When the (001) facet of cubic CoGe (4.6 Å thin film) is calculated with PBEsol, the work function is 4.62 eV.

When 4H-CdI2 is calculated with PBE+D3(BJ), the hole mass (harmonic mean over directions) is 0.719 m_e.

When the (11-20) facet of AuAsTe2 in P3m1 (7.0 Å thin film) is calculated with PBE (remark: doubtful: it includes the strain energy of another functional's geometry), the surface energy is 0.06 J/m2.

When a Sb atom occupying a Te lattice site (site 4 of 5) in W2Mo2Te5SSe2 in Cm (substituted fraction x = 1/10) is calculated with rVV10, the substitution energy is 1.10 eV.

We ran PBEsol on a neutral Cu vacancy in Cu2Ga2S3Se in C2 (32-atom cell) and found that its mean outward shift of the defect site's first shell of neighbours is -0.097 Å and its largest shift of a host atom is 0.172 Å.

When a neutral Ba vacancy in Ba2SrWO6 in R-3 (30-atom cell, from the pure elements) is calculated with PBEsol, the defect formation energy is 8.58 eV.

We ran PET-MAD-S 1.6+D3(BJ) (machine-learned potential) on a sheet of H2ZnO2 in P-3m1 (4 layers) and found that its cleavage energy is 0.62 J/m2.

We ran PBE on a C atom occupying a P lattice site (next to 1 Mo, 3 Ta and 2 W) in TaWMoP3 in Cm (dopant: C, 5.56%) and found that its density of states within about 0.4 eV of the Fermi level is 0.431 states/eV per atom.

We ran HSEsol on ScGaIn2O6 in R3 and found that its computed band gap is 3.92 eV.

In the lab, SiC (P63mc) shows a volume of 10.34 Å³/atom (diffraction). When 2H-SiC in P63mc is calculated with PBE, the volume is 10.6 Å³/atom.

We ran r2SCAN on ordered In0.5Ga0.5P in Cm and found that its lattice constant a is 13.50 Å, its lattice constant b is 3.987 Å, its lattice constant c is 11.44 Å, its density is 4.439 g/cm³, its mean distance to the nearest neighbour is 2.339 Å and its β of the conventional cell is 116.0 °.

We ran rVV10 on a two-dimensional (2D) nanosheet of AgCdSb3 in I4mm (2 monolayers) (remark: doubtful) and found that its work function is 4.79 eV.

We ran PET-OMat-S (machine-learned potential) on BaSrSbVO6 in F-43m and found that its volume is 13.5 Å³/atom.

We ran LDA on a neutral Ga-on-In antisite in ordered In0.5Ga0.5S in R3m (calculated in a cell of 28 atoms) and found that its computed widest gap near the Fermi level is 0.681 eV and its computed gap between filled and empty levels is 0.681 eV.

In the lab, ReB2 (P63/mmc) shows a volume of 9.08 Å³/atom (diffraction). When hexagonal ReB2 is calculated with PBEsol, the volume is 9.0 Å³/atom.

Experiment gives Ga0.6In0.4As (alloy, F-43m) a band gap of 0.9 eV (polycrystal, direct, n-type, extrapolated to 0 K, optical absorption). When In2Ga3As5 in Cm is calculated with HSE06, the computed smallest direct gap is 0.805 eV.